DFT results

Cd2Hg4Te3SSe2 (P1) | r2SCAN | volumetric mass density 7.010 g cm⁻³ | average nearest-neighbor distance ⟨dNN⟩ 2.666 angstrom | unit-cell parameter a 7.327 angstrom | b-axis length 7.717 angstrom | c-axis length 7.728 angstrom | mean S–neighbor distance (4 nearest neighbors) 2.589 angstrom
LaCuS2 (R-3m) | r2SCAN | volumetric mass density 3.750 g cm⁻³ | average nearest-neighbor distance ⟨dNN⟩ 2.309 angstrom | unit-cell parameter a 4.416 angstrom | c-axis length 20.97 angstrom | average Cu-site bond length (2 nearest neighbors) 2.111 angstrom [expt.: LaCuS2 (monoclinic, P21/c): density = 5.3 g/cm³ (single crystal, X-ray density)]
W2Ge (P-3m1) | r2SCAN | volumetric mass density 15.24 g cm⁻³ | average nearest-neighbor distance ⟨dNN⟩ 2.635 angstrom | unit-cell parameter a 4.489 angstrom | c-axis length 2.748 angstrom | average Ge-site bond length (14 nearest neighbors) 3.000 angstrom
In4Ga3P7 (R3m) | r2SCAN | volumetric mass density 4.491 g cm⁻³ | average nearest-neighbor distance ⟨dNN⟩ 2.436 angstrom | unit-cell parameter a 4.037 angstrom | c-axis length 69.55 angstrom | average P-site bond length (4 nearest neighbors) 2.478 angstrom
BaPt2Sn2 (I4/mmm) | r2SCAN | volumetric mass density 9.976 g cm⁻³ | average nearest-neighbor distance ⟨dNN⟩ 2.869 angstrom | unit-cell parameter a 4.794 angstrom | c-axis length 11.08 angstrom | average Pt-site bond length (4 nearest neighbors) 2.671 angstrom
silicon monophosphide (R3m) | r2SCAN+rVV10 | volumetric mass density 2.385 g cm⁻³ | average nearest-neighbor distance ⟨dNN⟩ 2.262 angstrom | unit-cell parameter a 3.515 angstrom | c-axis length 23.06 angstrom | average Si-site bond length (4 nearest neighbors) 2.287 angstrom [expt.: SiP (Cmc21): density = 2.4 g/cm³ (powder)]
Zr3NbN4 (Pmm2) | r2SCAN | volumetric mass density 7.515 g cm⁻³ | average nearest-neighbor distance ⟨dNN⟩ 2.255 angstrom | unit-cell parameter a 3.130 angstrom | b-axis length 5.498 angstrom | c-axis length 5.427 angstrom | average Nb-site bond length (6 nearest neighbors) 2.242 angstrom
AuAgIn4 (P4/mmm) | PBEsol | volumetric mass density 9.034 g cm⁻³ | average nearest-neighbor distance ⟨dNN⟩ 2.836 angstrom | unit-cell parameter a 4.636 angstrom | c-axis length 6.535 angstrom | average In-site bond length (10 nearest neighbors) 3.099 angstrom
Ga6PAs5 (P-4m2) | r2SCAN | volumetric mass density 5.111 g cm⁻³ | average nearest-neighbor distance ⟨dNN⟩ 2.433 angstrom | unit-cell parameter a 3.982 angstrom | c-axis length 16.88 angstrom | average Ga-site bond length (4 nearest neighbors) 2.438 angstrom
GaIn4As3N2 (Imm2) | r2SCAN | volumetric mass density 6.096 g cm⁻³ | average nearest-neighbor distance ⟨dNN⟩ 2.245 angstrom | unit-cell parameter a 3.930 angstrom | b-axis length 19.58 angstrom | c-axis length 5.533 angstrom | mean N–neighbor distance (4 nearest neighbors) 2.174 angstrom
ZrReSi (P-62m) | r2SCAN | volumetric mass density 10.56 g cm⁻³ | average nearest-neighbor distance ⟨dNN⟩ 2.591 angstrom | unit-cell parameter a 6.972 angstrom | c-axis length 3.424 angstrom | average Re-site bond length (4 nearest neighbors) 2.554 angstrom [expt.: c = 3.457 Å]
Al4ZnGa (P4/mmm) | r2SCAN | volumetric mass density 4.248 g cm⁻³ | average nearest-neighbor distance ⟨dNN⟩ 2.796 angstrom | unit-cell parameter a 2.834 angstrom | c-axis length 11.83 angstrom | average first-shell bond length around the Al site 2.860 angstrom
CrSnO4 (P213) | r2SCAN | volumetric mass density 4.487 g cm⁻³ | average nearest-neighbor distance ⟨dNN⟩ 1.735 angstrom | unit-cell parameter a 7.030 angstrom | average Cr-site bond length (4 nearest neighbors) 1.646 angstrom
Y2Sc2GaN5 (Immm) | HSE06 | volumetric mass density 5.470 g cm⁻³ | average nearest-neighbor distance ⟨dNN⟩ 2.253 angstrom | unit-cell parameter a 3.261 angstrom | b-axis length 4.662 angstrom | c-axis length 16.28 angstrom | average Ga-site bond length (6 nearest neighbors) 2.287 angstrom
NiSnGe (F-43m) | r2SCAN | volumetric mass density 7.818 g cm⁻³ | average nearest-neighbor distance ⟨dNN⟩ 2.584 angstrom | unit-cell parameter a 5.967 angstrom | average Sn-site bond length (4 nearest neighbors) 2.584 angstrom
Sc2SnSeS3 (Cm) | r2SCAN | volumetric mass density 3.700 g cm⁻³ | average nearest-neighbor distance ⟨dNN⟩ 2.596 angstrom | unit-cell parameter a 15.25 angstrom | b-axis length 3.820 angstrom | c-axis length 6.534 angstrom | conventional-cell β 115.2 °
W4V2CN5 (P3m1) | r2SCAN | volumetric mass density 13.18 g cm⁻³ | average nearest-neighbor distance ⟨dNN⟩ 2.130 angstrom | unit-cell parameter a 2.869 angstrom | c-axis length 16.24 angstrom | average W-site bond length (6 nearest neighbors) 2.150 angstrom
CaPdGa2Si (Imm2) | r2SCAN | volumetric mass density 5.728 g cm⁻³ | average nearest-neighbor distance ⟨dNN⟩ 2.598 angstrom | unit-cell parameter a 4.085 angstrom | b-axis length 4.182 angstrom | average Pd-site bond length (4 nearest neighbors) 2.527 angstrom
half-Heusler NbIrGe (F-43m) | r2SCAN | volumetric mass density 11.07 g cm⁻³ | average nearest-neighbor distance ⟨dNN⟩ 2.593 angstrom | unit-cell parameter a 5.988 angstrom | average Ge-site bond length (4 nearest neighbors) 2.593 angstrom
Sc3SbGa4O12 (P2) | HSE06 | volumetric mass density 4.997 g cm⁻³ | average nearest-neighbor distance ⟨dNN⟩ 1.877 angstrom | unit-cell parameter a 4.910 angstrom | b-axis length 9.545 angstrom | c-axis length 5.164 angstrom | conventional-cell β 92.76 °
SnRuGe (F-43m) | r2SCAN | volumetric mass density 8.438 g cm⁻³ | average nearest-neighbor distance ⟨dNN⟩ 2.654 angstrom | unit-cell parameter a 6.128 angstrom | average Ru-site bond length (8 nearest neighbors) 2.654 angstrom
KGeO2H (Cmcm) | PBEsol | volumetric mass density 2.105 g cm⁻³ | average nearest-neighbor distance ⟨dNN⟩ 1.818 angstrom | unit-cell parameter a 6.640 angstrom | b-axis length 9.144 angstrom | c-axis length 7.521 angstrom | average Ge-site bond length (3 nearest neighbors) 1.638 angstrom
Ca3MgRh4N4 (I-42m) | r2SCAN | volumetric mass density 5.557 g cm⁻³ | average nearest-neighbor distance ⟨dNN⟩ 2.065 angstrom | unit-cell parameter a 5.287 angstrom | c-axis length 13.09 angstrom | mean Ca–neighbor distance (4 nearest neighbors) 2.534 angstrom | mean Mg–neighbor distance (4 nearest neighbors) 2.343 angstrom
Au2Cd (Immm) | r2SCAN (remark: doubtful: two programs disagree under PBEsol) | volumetric mass density 15.25 g cm⁻³ | average nearest-neighbor distance ⟨dNN⟩ 2.931 angstrom